Calculated properties

With r2SCAN meta-GGA, we obtain for ZnMgGe2O6 (C2/c) a mean distance from the Ge site to its 4 nearest neighbours of 1.767 Å. Experimentally, ZrPbO3 (Amm2) has a = 4.134, b = 5.89, c = 5.897 Å (diffraction, on the paper's own axes). Experimentally, ZrPbO3 (Pbam) has a density of 8.3 g/cm³. With DFT (PBE), we obtain for ZrPbO3 (Amm2) a lattice constant a of 4.165 Å, a lattice constant b of 5.926 Å, a lattice constant c of 6.080 Å, a density of 7.666 g/cm³, a mean distance to the nearest neighbour of 2.113 Å and a shortest distance from Zr to its first shell of neighbours of 2.028 Å. Calculations on CdZnH2F2 (Cmmm) (at 10 GPa) with optB88-vdW yield a volume of 11 Å³ per atom. Calculations on MoCrN2 (P-3m1) with DFT (PBE) (remark: doubtful) yield a density of states within about 0.2 eV of the Fermi level of 0.689 states/eV per atom and a mean Fermi velocity of 4.320 10⁵ m/s. With DFT (PBEsol), we obtain for Pt2Sn2S7Se (Cm) a hole mass (harmonic mean over directions) of 0.668 m_e. Calculations on MoPr2N2O2 (P-6m2) (under an applied pressure of 2.5 GPa) with CHGNet 0.3.0 (machine-learned potential) yield a volume of 15 Å³ per atom. Calculations on Nb3Hf3C4 (P3m1) (under an applied pressure of 4 GPa) with r2SCAN meta-GGA yield a density of states within about 0.2 eV of the Fermi level of 0.562 states/eV per atom. With rVV10, we obtain for HfSiCSn (R3m) a computed band gap of 0.0 eV. With optB88-vdW, we obtain for CoV2 (Fm-3m) a density of states within about 0.2 eV of the Fermi level of 1.736 states/eV per atom and a mean Fermi velocity of 2.257 10⁵ m/s. With rev-vdW-DF2, we obtain for GaInSbCl (P3m1) a volume of 30 Å³ per atom. As measured, CsCl (Pm-3m) has a band gap of 8.3 eV. Calculations on B1 CsCl with GW (G0W0 from PBE) yield a computed band gap of 7.6 eV. Calculations on ScInN2 (P4/mmm) with r2SCAN+rVV10 yield a formation energy of -1.1 eV per atom. With DFT (PBE), we obtain for Ga2InSb3 (P63mc) a volume of 32 Å³ per atom. Calculations on spinel CdY2S4 ((001) in-plane biaxial strain of +0.5%) with r2SCAN meta-GGA (remark: without LO-TO splitting) yield a highest zone-center phonon frequency of 333 cm⁻¹. In the lab, CuPt2Fe (P4/mmm) shows a density of 15.21 g/cm³ (tulameenite, calculated from X-ray cell) and a = 3.891, c = 3.577 Å (tulameenite). Calculations on tulameenite (CuPt2Fe) with DFT (PBEsol) (remark: not the ground state) yield a density of 15.74 g/cm³, a mean distance to the nearest neighbour of 2.632 Å, a lattice constant a of 3.897 Å, a lattice constant c of 3.539 Å and a mean distance from the Cu site to its 12 nearest neighbours of 2.674 Å. Calculations on PdPtFe2 (I4/mmm) with DFT-LDA (remark: doubtful: it includes the strain energy of another functional's geometry) yield a formation energy of -0.1 eV per atom.